Computed values

KCu4As2 [R-3m], (0001) surface / the study of adsorption in HSE06+D4 (starting from r2SCAN's structures) / E_ads(H) from HSE06+D4: 0.42 eV / CO adsorption energy (HSE06+D4): -0.37 eV / HSE06-D4 adsorption energy of H relative to that of CO: 0.79 eV
In9Sb8N [P1] / r2SCAN / volume per atom: 32.3 Å³/atom
Ca2Sc2O5 [C2/m] / HSE06 / calculated smallest direct gap: 5.27 eV
C54 TiGe2 / r2SCAN / formation energy: -0.39 eV atom⁻¹
MgCaSrP2 [Cmc21, orthorhombic] / HSE06 / calculated smallest direct gap: 2.09 eV / calculated energy gap including spin-orbit interaction: 1.82 eV
AlCo3Lu2(21-31) surface [R-3m, rhombohedral] / r2SCAN / surface energy σ: 1.78 J m⁻²
Zn5Pt2Sr5 [C2/m, monoclinic] / r2SCAN / formation energy: -0.47 eV atom⁻¹
Zr4HfN(100) surface [C2/c, monoclinic] / r2SCAN (remark: on (100), next to Hf and Zr) / dissociative chemisorption energy of H2 with fragments on neighbouring sites at the r²SCAN level: -2.30 eV
Al8Ge [I4/mmm, tetragonal] / r2SCAN / equilibrium crystal shape (ECS) elongation: 1 / flatness of the equilibrium crystal shape: 1.01 / proportion of the equilibrium particle surface occupied by the dominant facet type: 41 % / mean specific surface energy of the Wulff polyhedron: 0.89 J m⁻² / formation energy at a particle size of 5 nm: 0.180 eV atom⁻¹ / sphericity of the Wulff shape: 0.96
Zn7CaO8 [P3m1, trigonal] / r2SCAN+rVV10 / shear modulus: 34 GPa / modulus of elasticity: 94 GPa
BaBeSiO4 [Cm] / r2SCAN / K0: 96 GPa
Ti3Hf2Ge4 [Pnma, orthorhombic] / r2SCAN / shear modulus: 95 GPa / modulus of elasticity: 234 GPa
Ni3TeO6 [R3, rhombohedral], neutral vacant O site (VO) / r2SCAN / net magnetic moment of the vacancy supercell relative to the pristine supercell: 0.00 Bohr magnetons
GaY2P [Cmcm, orthorhombic] / r2SCAN / E_surf for the lowest-energy termination of the most easily formed face: 0.88 J m⁻²
Fe4Ni [R-3m], (01-15) surface / r2SCAN / r2SCAN molecular adsorption energy of H2: -0.24 eV
Ti2CaBaO6(010) surface [Amm2, orthorhombic] / r2SCAN+rVV10 / surface energy σ: 1.40 J m⁻²
Ga2Mg2Te2S3 [P-3m1, trigonal] / HSE06 / calculated smallest direct gap: 2.85 eV / calculated energy gap including spin-orbit interaction: 1.75 eV
BeCu3Se4(112) surface [I-42m, tetragonal] / r2SCAN / r²SCAN adsorption energy of O: 1.37 eV / r²SCAN adsorption energy of OH: 0.03 eV / r2SCAN adsorption energy of O relative to that of OH: 1.34 eV
CdSiP2 [I-42d], (110) surface / band alignment in G0W0 (on r2SCAN's bands) / G₀W₀ ionization energy (IE) of the lowest-energy facet: 6.20 eV / G0W0 electron affinity of the most stable surface: 4.11 eV
TiSb2 [I4/mcm], (112) surface / r2SCAN / work function: 4.47 eV
SrAl2O4 [P21] / HSE06 / calculated smallest direct gap: 6.10 eV / calculated energy gap including spin-orbit interaction: 6.02 eV; vs experimental value: band gap 6.5 eV
AlB2-type TiB2(10-11) surface / the study of adsorption in HSE06+D4 (starting from r2SCAN's structures) / CO adsorption energy (HSE06+D4): -1.61 eV
Au2CdGeTe2S2 [C2, monoclinic] / r2SCAN+rVV10 / magnetization M: 0.00 μB/atom
Zn4SeS3 [R3m, rhombohedral] / the study of doping limits (r2SCAN, against HSE06's band edges) / n-type doping limit below the CBM: 0.06 eV / EF − EV at the p-type doping limit: -0.56 eV
Al2Pd13(13-2) surface [C2/m, monoclinic] / PBEsol / surface energy σ: 1.65 J m⁻²
ScPtGe [Pnma] / r2SCAN+rVV10 / E_surf for the lowest-energy termination of the most easily formed face: 1.59 J m⁻²
Co2CaSi2(103) surface [I4/mmm, tetragonal], NM calculation / r2SCAN+rVV10 / surface energy σ: 1.82 J m⁻²
Zr3Si(110) surface [P42/n, tetragonal] / r2SCAN+rVV10 / work function: 3.42 eV
CaGa2Te4 [Cccm] / r2SCAN / K0: 28 GPa
Pt4Ta(110) surface [I4/m, tetragonal] / r2SCAN / surface energy σ: 2.17 J m⁻²
AlGa3P4 [P-43m, cubic], Cd-on-Al substitution (CdAl) / the study of a defect (r2SCAN, against HSE06's band edges) / defect formation enthalpy at mid-gap EF under the growth conditions most favourable to the defect: 0.46 eV
pyrochlore Ru2Gd2O7, F interstitial (F_{i}) / r2SCAN / relaxation volume of one F interstitial: 5.1 Å^3 / change in total magnetic moment of the cell on adding one F atom: 0.90 Bohr magnetons